NiAs-type NiBi (P63/mmc), (11-20) surface, 4.1 Å film by PBEsol => workfunction 3.9 eV
AgAl5 (C2/m), (100)-oriented surface, thickness t = 21.0 Å by optB86b-vdW => workfunction 4.2 eV
SrSnP (P4/nmm), (100) surface, 10.8 Å film by revPBE => workfunction 3.1 eV
In (P63/mmc), (10-10)-oriented surface, thickness t = 14.5 Å by SCAN => workfunction 4.0 eV; vs measured: In (I4/mmm): work function 4.12 eV
MgCu3 (R-3m), (11-20)-oriented surface, thickness t = 4.1 Å by PBEsol => workfunction 3.7 eV
MoReS3Se (Pm), 2D form, 1-layer by r²SCAN+D3(BJ) (remark: doubtful) => workfunction 4.3 eV
hcp Ni (P63/mmc), (0001) surface, 6.1 Å film by PBE => workfunction 5.1 eV; vs measured: Ni (Fm-3m): work function 5.04 eV
D023 ZrAl3 (I4/mmm), (100)-oriented surface, thickness t = 8.0 Å by r2SCAN => workfunction 4.3 eV; vs measured: ZrAl3 (phase not stated): work function 3.31 eV (1400 K, approximate)
NbWS4 (Cm), 2D form, 2 layers thick by PBE+D3(BJ) => workfunction 5.9 eV
IrAl3 (R-3m), (11-20)-oriented surface, thickness t = 8.6 Å by PBEsol => workfunction 4.3 eV
Ta2V2TeSe7, 2D form by HSE06 (remark: doubtful: this k-mesh is coarse for a metal) => workfunction 5.3 eV
ordered Ta0.5Nb0.5C (R-3m), (11-20)-oriented surface, thickness t = 6.3 Å by PBE => workfunction 4.2 eV
FeSbAs (Pmn21), (100)-oriented surface, thickness t = 7.6 Å by PBEsol+U (remark: doubtful) => workfunction 4.3 eV
LaAgSb2 (P4/nmm), (100)-oriented surface, thickness t = 8.8 Å by PBEsol => workfunction 3.8 eV
ZnBi (Pbca), (010)-oriented surface, thickness t = 12.2 Å by WC => workfunction 4.1 eV
ThCoSi3 (I4mm), (100)-oriented surface, thickness t = 6.2 Å by PBEsol => workfunction 4.0 eV